{"compound": "NbCrP8", "space_group": "C2", "method": "DFT-PBEsol", "density [g/cm³]": 4.128, "mean distance to the nearest neighbour [Å]": 2.235, "lattice constant a [Å]": 5.276, "lattice constant b [Å]": 11.04, "lattice constant c [Å]": 5.791, "β of the conventional cell [°]": 110.5}
{"compound": "wurtzite ZnO", "space_group": "P63mc", "method": "DFT-PBEsol", "volume [Å³/atom]": 11.8, "measured": "volume = 11.90 Å³/atom (298 K, diffraction)"}
{"compound": "ScYN2", "space_group": "P3m1", "method": "DFT-PBE", "density [g/cm³]": 5.122, "mean distance to the nearest neighbour [Å]": 2.344, "lattice constant a [Å]": 3.337, "lattice constant c [Å]": 16.33, "mean distance from the Y site to its 6 nearest neighbours [Å]": 2.404}
{"compound": "Mn2NiS2Se", "space_group": "P3m1", "method": "PET-OMat-S (machine-learned potential)", "formation energy [eV/atom]": -0.38}
{"compound": "SiO2", "space_group": "P6222", "method": "DFT (r2SCAN)", "lattice constant a [Å]": 5.062, "lattice constant c [Å]": 5.544, "density [g/cm³]": 2.433, "mean distance to the nearest neighbour [Å]": 1.609, "shortest distance from O to its first shell of neighbours [Å]": 1.609, "longest distance from O to its first shell of neighbours [Å]": 1.609, "measured": "a = 5.01, c = 5.47 Å (high quartz (hexagonal), high-temperature form), density = 2.533 g/cm³ (β-quartz)"}
{"compound": "Lu2S3", "space_group": "R-3c", "system": "-2% uniaxial strain along [11-20]", "method": "DFT-PBEsol", "mean transverse strain [%]": 0.738}
{"compound": "HgZnTe2", "space_group": "R-3m", "method": "DFT (r2SCAN)", "density of states within about 0.2 eV of the Fermi level [states/eV per atom]": 0.561, "mean Fermi velocity [10⁵ m/s]": 5.992}
{"compound": "HfMoCN", "space_group": "P3m1", "system": "+2.25% shear strain between [11-20] and [0001]", "method": "DFT-PBE", "mean distance to the nearest neighbour [Å]": 2.186, "shortest distance from N to its first shell of neighbours [Å]": 2.189, "longest distance from N to its first shell of neighbours [Å]": 2.328}
{"compound": "PbMnI4", "space_group": "R-3m", "system": "on the lattice of PbCdI4", "method": "PBE+D3(BJ)", "lowest optical phonon at the zone centre (negative if imaginary) [cm⁻¹]": 14.55}
{"compound": "YCu", "space_group": "Pm-3m", "system": "on the lattice of YRh", "method": "SevenNet-0 (machine-learned potential)", "remark": "without LO-TO splitting", "highest zone-center phonon frequency [cm-1]": 113}
{"compound": "VSnS3Se", "space_group": "P3m1", "system": "-3.6% uniaxial strain along [1-100]", "method": "PBE+D3(BJ)", "density of states within about 0.2 eV of the Fermi level [states/eV per atom]": 0.326, "spin polarisation near the Fermi level [%]": 74.62, "largest spin moment on one atom [μB]": 1.190, "energy relative to the unstrained cell [meV/atom]": 7.892, "uniaxial stress, positive in tension [GPa]": -3.573}
{"compound": "SrHfBi2Sb4", "space_group": "P4/mmm", "system": "at 1 GPa", "method": "LDA (VWN)", "remark": "doubtful: the k-mesh, or the interpolation on it, may be too coarse", "density of states at the Fermi level [states/eV per atom]": 0.725}
{"compound": "hexagonal BN", "method": "GW (G₀W₀@PBE)", "calculated band gap [eV]": 4.93, "measured": "band gap = 6.0 eV (hexagonal)"}
{"compound": "AgScPt3O8", "space_group": "R3m", "method": "DFT-PBEsol", "mean electron effective mass [m_e]": 1.34}
{"compound": "PbVAlO4", "space_group": "Cmce", "method": "PBE+U", "formation energy [eV/atom]": -2.48}
{"compound": "ordered GeS0.5Se0.5", "space_group": "R-3m", "system": "at 0.5 GPa", "method": "DFT-PBEsol", "volume [Å³/atom]": 20.1}
{"compound": "wurtzite CuCl", "method": "PET-OMat-S (machine-learned potential)", "volume [Å³/atom]": 19.7, "measured": "volume = 21.25 Å³/atom (diffraction)"}
{"compound": "D022 TaAl3", "method": "EAM (force field)", "remark": "without LO-TO splitting", "highest zone-center phonon frequency [cm-1]": 277}
{"compound": "CuAl5", "space_group": "P-3m1", "system": "-3% uniaxial strain along [0001]", "method": "DFT-PBEsol", "remark": "without LO-TO splitting", "highest zone-center phonon frequency [cm-1]": 346}
{"compound": "CrAsCl", "space_group": "P3m1", "method": "DFT (LDA)", "remark": "not the ground state", "density of states within about 0.2 eV of the Fermi level [states/eV per atom]": 1.438, "mean Fermi velocity [10⁵ m/s]": 1.456, "spin polarisation near the Fermi level [%]": 63.13, "largest spin moment on one atom [μB]": 2.676}
{"compound": "K2Ge2Se5", "space_group": "P21/m", "system": "+6.75% shear strain between [001] and [010]", "method": "PET-OMat-S (machine-learned potential)", "remark": "doubtful", "energy relative to the unstrained cell [meV/atom]": 1.484, "shear stress [GPa]": 0.208}
{"compound": "TiMoRu2Si2", "space_group": "Pmc21", "system": "on the lattice of TiMoCo2Si2", "method": "DFT-PBE", "density of states within about 0.4 eV of the Fermi level [states/eV per atom]": 0.695}
{"compound": "rutile (TiO2)", "system": "-3% biaxial strain in the (001) plane, other dimensions held", "method": "GW (G₀W₀@PBE)", "calculated band gap [eV]": 3.28, "measured": "unstrained TiO2 (rutile, P42/mnm): band gap = 3.02 eV"}
{"compound": "Rb2PtS2", "space_group": "Immm", "system": "-2.4% uniaxial strain along [100]", "method": "HSE06@PBE", "calculated band gap [eV]": 2.35}